Formula & Space group & Case & Method & Remark & Result & experimental value \\
\hline
ScAg$_{2}$ & - & slab cut parallel to the (001) plane, ca. 14 Å thick & GGA-PBE & - & WF 4.43 eV & - \\
CdZn$_{5}$S$_{4}$Te$_{2}$ & Cm, no. 8 & - & Stillinger-Weber (force field) & - & arithmetic mean of the Voigt and Reuss shear moduli 33.43 GPa; polycrystalline Young's modulus (Hill) 88.20 GPa & - \\
CdHgSTe & R3m & - & HSE06+D3(BJ)-ATM & - & calculated band-gap energy 0.00 eV & - \\
Pt2SiGe & Pmc21 & - & MACE-MPA-0 (machine-learned potential) & - & arithmetic mean of the Voigt and Reuss shear moduli 52.47 GPa; polycrystalline Young's modulus (Hill) 142.4 GPa; max. Γ phonon freq. (computed cell) 357.6 cm-1; mixing enthalpy with respect to Pnma PtSi and Pnma PtGe 19.21 meV atom⁻¹ & - \\
ordered Si$_{0.5}$Sn$_{0.5}$ (100) surface & Pmm2, no. 25 & 6.4-Å-thick slab passivated with hydrogen & HSE & - & calculated minimum direct band gap 2.032 eV & - \\
ZrTiN (100) surface & Pmn2$_{1}$, no. 31 & 6.3-Å-thick slab & DFT-LDA & - & mean NN distance 2.015 Å; geometric slab thickness excluding atomic radii 4.642 Å; minimum interatomic distance 1.895 Å & - \\
ZrSiGeO6 & P2 & - & MACE-MPA-0 (machine-learned potential) & doubtful: the cell and its end members may not have kept one structure & mixing enthalpy with respect to C222 ZrSi$_{2}$O$_{6}$ and C222 ZrGe$_{2}$O$_{6}$ 9.909 meV atom⁻¹ & - \\
KMo$_{3}$Te$_{3}$ (0001) surface & P6$_{3}$/m, no. 176 & 9.1-Å-thick slab & GGA-PBE & - & ionization potential 4.18 eV & - \\
zinc blende TlBi (110) surface & - & 4.8-Å-thick slab & r²SCAN & - & surface energy 0.20 J/m² & - \\
SnSSe & Pm & sheet, 2 layers & PBE+D3(BJ) & - & calculated band-gap energy 0.72 eV & SnSSe (alloy, P-3m1): band gap = 1.59 eV (nanostructure, diffuse reflectance) \\
ZrTi$_{2}$PtSi$_{4}$ & Pm, no. 6 & - & revTPSS & - & density of electronic states g(E) within roughly 0.4 eV on either side of the Fermi level 0.569 states/eV per atom & - \\
ordered GaSe$_{0.75}$S$_{0.25}$ & P3m1, no. 156 & Al replacing Ga (site 1 of 4), sublattice concentration 1/16 & DFT-LDA & doubtful: it includes the strain energy of another functional's geometry & energy of substitution -0.37 eV & - \\
ScInAlN$_{3}$ & P3m1, no. 156 & Pb replacing In, sublattice concentration 1/4 & r²SCAN & doubtful: it includes the strain energy of another functional's geometry & energy of substitution 2.95 eV & - \\
Cr (111) surface & Im-3m, no. 229 & 6.5-Å-thick slab & r²SCAN+rVV10 & - & WF 4.36 eV & Cr (Im-3m): work function = 4.6 eV (average value) \\
ordered Sc$_{0.5}$Al$_{0.5}$N (010) surface & Cm, no. 8 & 15.2-Å-thick slab & r²SCAN & - & electron affinity χ 1.63 eV & - \\
MoGeSi & I4mm, no. 107 & - & r²SCAN & doubtful & density of electronic states g(E) within roughly 0.2 eV on either side of the Fermi level 0.083 states/eV per atom & - \\